formula	space group	observed	functional	remark	result
Sr2HfGeO6	Fm-3m	-	DFT (r2SCAN)	doubtful	CBM effective mass 0.89 m_0
PbO	P42/mmc	PbO (P4/nmm): volume = 19.83 Å³/atom (295 K, diffraction)	DFT (PBEsol)	-	volume per atom 19.7 Å³ per atom